Q: What does r2SCAN give for VMgF$_6$ (space group P4/mmm) (ordered, space group P4/mmm, 67% unlike pairs)?
A: The maximum local spin moment is 0.989 Bohr magnetons and the relative energy vs. Fm$\bar{3}$m ordering is 27.42 meV atom⁻¹.

Q: What does HSE06 give for NiBaS$_2$O$_8$ (space group R$\bar{3}$)?
A: The maximum local spin moment is 1.781 Bohr magnetons and the median of the optical transition energies is 15.49 eV.

Q: What does r2SCAN give for Mo$_2$Y$_5$O$_{12}$ (space group C2/m) (uniaxial [100] strain of +3%)?
A: The maximum local spin moment is 0.340 Bohr magnetons, the strain energy per atom is 8.234 meV atom⁻¹ and the applied uniaxial stress (σ > 0 for tension) is 6.857 GPa.

Task: estimate the LDA result for RbMgCrBr6 (space group P312).
Answer: maximum local spin moment 2.750 Bohr magnetons

Task: estimate the HSE12 result for FeHfCa$_2$O$_6$ (space group Fm$\bar{3}$m) (lattice parameters set to Ba$_2$HfFeO$_6$ values).
Answer: maximum local spin moment 1.860 Bohr magnetons

In the lab, MnF3 (monoclinic, C2/c) shows an ordered moment of 4 μB (for Mn, 4.2 K).
Task: estimate the vdW-DF-cx+U result for MnF$_3$ (space group C2/c) (spin spiral, turn angle 90°) (remark: doubtful: it relaxed to a cell whose proportions differ from the given one's by over 8%).
Answer: maximum local spin moment 3.863 Bohr magnetons and energy relative to the ferromagnetically initialized state 26.68 meV per Mn atom

Q: What does PBEsol+SOC give for FeBaSbO$_6$ (space group P312) (ferromagnetic (0001) planes stacked antiferromagnetically)?
A: The maximum local spin moment is 2.269 Bohr magnetons and the max. abs. orbital moment on a single atom is 0.002 Bohr magnetons.

Q: What does LDA+U give for MnAg$_2$TeO$_6$ (space group R3)?
A: The maximum local spin moment is 3.088 Bohr magnetons.

Task: estimate the r2SCAN result for CrBi$_2$CoO$_6$ (space group P$\bar{1}$).
Answer: maximum local spin moment 2.970 Bohr magnetons

Q: What does HSE06 give for RhCuF6 (space group C2/m) (C2/m order with 100% unlike pairs)?
A: The maximum local spin moment is 0.852 Bohr magnetons.

Q: What does HISS give for MnLiKO$_2$ (space group C2/m) (ferromagnetic (010) planes stacked antiferromagnetically)?
A: The maximum local spin moment is 4.214 Bohr magnetons and the ΔE vs. FM start is -0.64 meV per Mn atom.

Task: estimate the HSE06+D3(BJ) result for C$_{14}$H$_{16}$Cu$_2$N$_8$S$_4$ (space group P$\bar{1}$) (P = 1.5 GPa).
Answer: maximum local spin moment 0.592 Bohr magnetons

Task: estimate the MGGAC result for UYO$_4$ (space group P4/mmm) (+2.4% (001) biaxial strain).
Answer: maximum local spin moment 1.163 Bohr magnetons

Q: What does r2SCAN give for Co$_8$MoNb$_2$Ta (space group P3m1) (P = 10 GPa) (remark: doubtful)?
A: The maximum local spin moment is 1.689 Bohr magnetons.

Task: estimate the HSE06 result for Sn$_2$CrO$_6$ (space group P4$_2$/mnm) (uniaxial [110] strain of -1.6%).
Answer: maximum local spin moment 2.061 Bohr magnetons

In the lab, TiNiO3 (R-3) shows an ordered moment of 2.3 μB (for Ni, neutron diffraction).
Task: estimate the r2SCAN result for ilmenite TiNiO$_3$ (space group R$\bar{3}$).
Answer: maximum local spin moment 1.644 Bohr magnetons

Task: estimate the CAM-B3LYP result for FeTlNa$_2$O$_4$ (space group P2/m).
Answer: maximum local spin moment 4.216 Bohr magnetons

Q: What does BEEF-vdW give for Ir$_2$Fe (space group P$\bar{3}$m1) (moments aligned ↑↑↓)?
A: The maximum local spin moment is 2.705 Bohr magnetons.

Task: estimate the PBEsol result for V3NiN (space group Pm-3m) (on the lattice of V3PtN).
Answer: maximum local spin moment 0.000 Bohr magnetons, Poisson's ratio ν$_H$ in the Hill approximation 0.302, polycrystalline longitudinal sound velocity 7.186 km/s, aggregate shear-wave velocity V$_S$ 3.828 km/s and elastic-constant Debye temperature T$_D$ 560.1 K

Q: What does LDA give for MnAlBSnO6 (space group R3) (on the lattice of HgAlBSnO6)?
A: The maximum local spin moment is 4.532 Bohr magnetons.

Q: What does r2SCAN give for KRhF6 (space group R-3)?
A: The maximum local spin moment is 1.257 Bohr magnetons.

Task: estimate the HSE06 result for NiCuRb$_2$Cl$_6$ (space group P$\bar{3}$m1) (+2% (0001) biaxial strain).
Answer: maximum local spin moment 1.649 Bohr magnetons

Q: What does HSE06 give for HfFeLaBaO$_6$ (space group I$\bar{4}$) (remark: not the ground state)?
A: The maximum local spin moment is 4.225 Bohr magnetons and the median of the optical transition energies is 10.36 eV.

Q: What does LDA give for NiGeF$_4$ (space group Pmn2$_1$)?
A: The maximum local spin moment is 1.639 Bohr magnetons.

Experimentally, unstrained RuLa2LiO6 (P21/c) has an ordered moment of 2.2 μB (powder, for Ru, neutron diffraction).
Q: What does PBEsol give for RuLa$_2$LiO$_6$ (space group P2$_1$/c) (uniaxial [100] strain of +1%)?
A: The maximum local spin moment is 1.866 Bohr magnetons, the strain energy per atom is 0.456 meV atom⁻¹ and the applied uniaxial stress (σ > 0 for tension) is 1.348 GPa.

Experimentally, unstrained MnCuO2 (triclinic low-temperature crednerite (C-1 setting), P-1) has an ordered moment of 3.03 μB (for Mn, 4 K, neutron powder diffraction).
Task: estimate the TPSSh result for MnCuO$_2$ (space group P$\bar{1}$) (uniaxial [100] strain of +2%).
Answer: maximum local spin moment 3.702 Bohr magnetons

As measured, MnBaSb2 (I4/mmm) has an ordered moment of 3.95 μB (for Mn, at 4 K, by neutron diffraction, on a single crystal).
Q: What does HSE06 give for MnBaSb$_2$ (space group P4/nmm)?
A: The maximum local spin moment is 4.488 Bohr magnetons.

Q: What does HSE06 give for ZrV2O6 (space group Cm) (spins up-up-down)?
A: The maximum local spin moment is 0.978 Bohr magnetons.

Q: What does HSE12 give for MoZrTi$_2$S$_8$ (space group P2/m) (uniaxial [100] strain of -0.75%)?
A: The maximum local spin moment is 1.544 Bohr magnetons.

Q: What does HSEsol give for Mn$_2$NbTe$_6$ (space group C2/m) (+0.8% (010) biaxial strain)?
A: The maximum local spin moment is 3.950 Bohr magnetons.

Experiment gives unstrained V2Mn2O7 (alpha, triclinic, P-1) an ordered moment of 5.19 μB (single crystal, for Mn, 4 K, single-crystal neutron diffraction refinement).
Task: estimate the GAM result for β-V$_2$Mn$_2$O$_7$ (space group C2/m) (-2.4% (001) biaxial strain, out-of-plane dimension fixed).
Answer: maximum local spin moment 4.475 Bohr magnetons

Q: What does HSE06 give for PbFeTeO$_6$ (space group P312)?
A: The maximum local spin moment is 1.944 Bohr magnetons.